DFT results

crystal	symmetry	case	method	remark	result	observed
tetragonal AsCaNNi	P4/nmm	-	BEEF-vdW	-	ΔHf -0.62 eV per atom	-
orthorhombic Hf₂In₃Ir₃Mg₃Zr	Imm2	-	MACE-MPA-0+D3(BJ) (machine-learned potential)	-	Hill shear modulus 60.52 GPa; Young's modulus (Voigt–Reuss–Hill average) 161.6 GPa; Γ-point frequency of the computational cell's topmost phonon branch 323.6 1/cm; excess enthalpy over a mechanical mixture of F4̄3m MgZrIrIn and F4̄3m MgHfIrIn -1.918 meV per atom; Voigt-Reuss-Hill Poisson ratio ν_VRH 0.335; longitudinal wave velocity of the polycrystalline aggregate 4.619 km/s	-
Sc4InGaN6	P2/m	-	TPSSh	-	theoretical direct gap Eg,dir 1.768 eV	-
tetragonal AgBeCuS₄Si	I4̄	-	PBEsol	-	electron effective mass 0.28 m_e	-
monoclinic Fe₂O₇Sb₂	C2/m	-	r²SCAN	not the ground state	ΔHf -1.31 eV per atom	-
trigonal NiTeW	P3m1	-	optB88-vdW	-	ΔHf 0.74 eV per atom	-
orthorhombic Al₂Ga₂N₃P	Pmm2	-	PBEsol	-	Hill shear modulus 81.78 GPa; Young's modulus (Voigt–Reuss–Hill average) 207.6 GPa; Voigt-Reuss-Hill Poisson ratio ν_VRH 0.269; Vickers hardness predicted by an empirical model 12.35 GPa; longitudinal wave velocity of the polycrystalline aggregate 7.754 km/s; polycrystalline shear wave velocity 4.356 km/s	-
rhombohedral elemental fluorine (F)	R3̄m	1.5 GPa	rVV10	without LO-TO splitting	highest phonon wavenumber at q = 0 (without LO–TO splitting) 898 1/cm	-
rhombohedral ErRbTe₂	R3̄m	in the KErTe₂ lattice	PBEsol+SOC	doubtful	electronic DOS in a window of about ±0.2 eV centered on the Fermi energy 1.571 states/eV per atom	-
tetragonal Co₂NiSi₃	P4/mmm	-	PBEsol	-	atomic volume 10.6 Å³/atom	-
tetragonal Al₃W₂	P4/m	-	HSE06	without LO-TO splitting	highest phonon wavenumber at q = 0 (without LO–TO splitting) 392 1/cm	-
monoclinic Br₆F₃Lu₂Y	C2/m	under uniaxial strain of +1% in the [001] direction, other dimensions fixed	r2SCAN+D3(BJ)	-	E_strain 0.492 meV per atom; axial stress under uniaxial loading (tensile positive) 0.570 GPa	-
monoclinic AsNSr₆	C2/m	[100] axis strained uniaxially by -1%	TASK	-	electronic DOS in a window of about ±0.2 eV centered on the Fermi energy 0.686 states/eV per atom	-
tetragonal ordered Cs₀.₅Rb₀.₅LiSe	P4mm	-	PBEsol	-	elastic constant C13 14.05 GPa; elastic constant C33 28.65 GPa; elastic constant C44 9.74 GPa; Voigt-Reuss-Hill Poisson ratio ν_VRH 0.248; longitudinal wave velocity of the polycrystalline aggregate 3.085 km/s; polycrystalline shear wave velocity 1.785 km/s	-
rhombohedral B₃V	R3̄m	-	TM	-	electronic DOS in a window of about ±0.2 eV centered on the Fermi energy 0.289 states/eV per atom	-
orthorhombic ordered Hg₀.₂Zn₀.₈Se₀.₈Te₀.₂	Imm2	-	LDA	without LO-TO splitting	highest phonon wavenumber at q = 0 (without LO–TO splitting) 231 1/cm	-
Sc2InYN4	R3m	-	PBEsol	-	atomic volume 12.3 Å³/atom	-
MnP-type zirconium monotelluride	-	-	PET-OMat-S (machine-learned potential)	without LO-TO splitting	highest phonon wavenumber at q = 0 (without LO–TO splitting) 204 1/cm	-
NiWO4	P-1	-	r²SCAN	not the ground state; doubtful: two programs disagree under PBEsol	largest on-site spin moment 1.676 μ_B	NiWO4 (P2/c): ordered moment 2.25 μB (single crystal, for Ni, single-crystal neutron diffraction)
orthorhombic CGe₂SiSn₄	Amm2	[100] axis strained uniaxially by -0.8%	r²SCAN	-	softest optical mode frequency at q = 0 (negative if unstable) 47.42 1/cm	-
tetragonal CGa₂Ru₂Y	P4/mmm	-	BLYP	doubtful: it includes the strain energy of another functional's geometry	ΔHf -0.34 eV per atom	-
tetragonal Co₈PtRh	P4/m	-	PET-OMat-S (machine-learned potential)	-	polycrystalline shear wave velocity 2.780 km/s; Debye characteristic temperature from elastic data 404.0 K	-
tetragonal zinc tin diphosphide (ZnSnP₂)	P4̄m2	+0.8% (001) biaxial strain	CAM-B3LYP	-	theoretical direct gap Eg,dir 3.711 eV	unstrained ZnSnP2 (I-42d): band gap 1.45 eV (298 K)
CdNiC2O6	R-3	+2% biaxial strain in the (0001) plane, other dimensions held	PBEsol	-	largest on-site spin moment 1.605 μ_B; average in-plane stress (σxx + σyy)/2 (tensile > 0) 6.207 GPa	-